{"formula": "Pt2GeSi", "case": "(100) film, about 7 Å thick (on the ordered crystal's own axes), with Zr for the outermost Ge", "xc": "PBEsol", "computed band gap [eV]": 0.00}
{"formula": "α-cristobalite SiO2(001)", "sg": "P41212", "case": "5.3 Å slab", "xc": "rev-vdW-DF2", "computed band gap [eV]": 3.64, "observed": "bulk SiO2 (phase not stated): band gap = 9.0 eV (indirect)"}
{"formula": "Sn2SSe", "sg": "P21/m", "case": "sheet, 2 layers", "xc": "PBE0@PBE", "computed band gap [eV]": 1.67}
{"formula": "CuScAsCl", "sg": "R3m", "case": "sheet, 3 layers", "xc": "LDA", "computed band gap [eV]": 0.00}
{"formula": "rutile MgF2", "sg": "P42/mnm", "xc": "HSE06+D3(BJ)", "computed band gap [eV]": 9.33, "observed": "optical gap = 11.8 eV (single crystal, approximate one-photon absorption edge)"}
{"formula": "Heusler SnMnNi2(110)", "case": "8.4 Å slab", "xc": "RPBE", "computed band gap [eV]": 0.00}
{"formula": "CuAu-type BiLi(110)", "case": "9.4 Å slab", "xc": "PBEsol", "computed band gap [eV]": 0.00, "observed": "bulk BiLi (P4/mmm): band gap = 0 eV (a metal, no gap)"}
{"formula": "Li2Al2Se3S", "sg": "Pm", "xc": "PBE", "computed band gap [eV]": 1.03}
{"formula": "Mg3ZnO4", "sg": "R-3m", "case": "(11-20) surface, 7.5 Å film", "xc": "PBEsol", "computed band gap [eV]": 1.33}
{"formula": "rhombohedral BiV3Sb", "sg": "R-3m", "xc": "PBEsol", "computed band gap [eV]": 0.00}
{"formula": "tetragonal AlKTe2(101)", "sg": "I4/mcm", "case": "8.0 Å slab", "xc": "PBEsol", "computed band gap [eV]": 1.97}
{"formula": "rhombohedral Sb2Se3", "sg": "R-3m", "case": "2D sheet, 3 ML", "xc": "HSE06", "computed band gap [eV]": 0.34, "observed": "bulk Sb2Se3 (orthorhombic, Pnma): band gap = 1.2 eV (0 K, approximate)"}
{"formula": "monoclinic ordered TlGaSe0.5TeS0.5", "sg": "Pm", "xc": "HSE06", "computed band gap [eV]": 0.79}
{"formula": "ScAlN2", "sg": "R-3m", "xc": "r²SCAN0", "computed band gap [eV]": 3.02}
{"formula": "C40 NbGe2(0001)", "case": "6.8 Å slab", "xc": "PBE", "computed band gap [eV]": 0.00, "observed": "bulk NbGe2 (CrSi2 type, P6222): band gap = 0 eV (metallic, no gap)"}
{"formula": "chalcopyrite-type CuPN2", "xc": "r2SCAN", "computed band gap [eV]": 2.16}
{"formula": "ordered Sn0.25Ge0.75Se", "case": "2D sheet", "xc": "HSE06@PBE", "computed band gap [eV]": 1.48}
{"formula": "monoclinic ordered Ge1.5Si1.5N4", "sg": "Pm", "xc": "HSE06@PBE", "computed band gap [eV]": 4.57}
{"formula": "monoclinic ordered TaW0.5Mo0.5N2(010)", "sg": "Cm", "case": "6.1 Å slab", "xc": "BLYP", "computed band gap [eV]": 0.18}
{"formula": "SnO", "sg": "Pmn21", "xc": "LDA", "computed band gap [eV]": 1.25, "observed": "SnO (P4/nmm): band gap = 0.7 eV"}
{"formula": "tetragonal Hf4Sr2PbBaO12", "sg": "I4/mmm", "xc": "HSE06", "computed band gap [eV]": 4.69}
{"formula": "Cs3AuGe4", "sg": "Pmmn", "xc": "PW91", "computed band gap [eV]": 0.91}
{"formula": "ε-InAu3(100)", "case": "9.4 Å slab", "xc": "WC", "computed band gap [eV]": 0.00}
{"formula": "rock-salt SrSe(110)", "sg": "Fm-3m", "case": "11.0 Å slab", "xc": "LAK", "computed band gap [eV]": 2.12, "observed": "bulk SrSe (NaCl structure, Fm-3m): band gap = 3.81 eV (2 K, indirect, X-Gamma)"}
{"formula": "orthorhombic ordered W0.5Mo0.5S1.5Te0.5", "sg": "Pmn21", "xc": "HSE06@PBE", "computed band gap [eV]": 1.08}
{"formula": "rhombohedral B4N3P", "sg": "R-3m", "xc": "r²SCAN+D3(BJ)", "computed band gap [eV]": 2.93}
{"formula": "Ca3Au", "sg": "Pnma", "case": "(010) surface, 4.9 Å film", "xc": "r2SCAN", "computed band gap [eV]": 0.00}
{"formula": "monoclinic ordered SnSe1.25S0.75", "sg": "Cm", "case": "2D sheet, 2 ML", "xc": "HSE06@PBE", "computed band gap [eV]": 1.38}
{"formula": "SrPd2P2", "sg": "I4/mmm", "case": "(100) surface, 4.2 Å film", "xc": "r2SCAN", "computed band gap [eV]": 0.00, "observed": "bulk SrPd2P2 (I4/mmm): band gap = 0 eV (a metal, no gap)"}
{"formula": "beta-Si3N4", "sg": "P63/m", "case": "(0001) surface, 4.4 Å film", "xc": "PBE+D3(BJ)", "computed band gap [eV]": 1.41, "observed": "bulk Si3N4 (amorphous): band gap = 5.0 eV (stoichiometric)"}
{"formula": "monoclinic Nb2TiWO8", "sg": "Pm", "xc": "PBEsol", "computed band gap [eV]": 0.00}
{"formula": "rhombohedral AlTlSSe", "sg": "R3m", "xc": "r2SCAN", "remark": "doubtful: the gap is so narrow that the bands may be crossed or inverted", "computed band gap [eV]": 0.11}